We ran PBEsol on Li3VO4 (P2/c) and found that its calculated band gap is 2.17 eV. As measured, Li3VO4 (Pmn21) has an optical gap of 3.87 eV (single crystal, UV-visible transmission edge).
We ran HSE06 on ZrMoSi (I4/mmm) and found that its calculated band gap is 0.00 eV.
When Ta4IrRhAl6 (P-3m1) is calculated with r²SCAN, the calculated band gap is 0.00 eV.
We ran LDA on ordered In0.25Ga0.75TlSe2 (P3m1) (fixed InGa3Al4Se8 cell) (remark: doubtful: the gap is so narrow that the bands may be crossed or inverted) and found that its calculated band gap is 0.09 eV.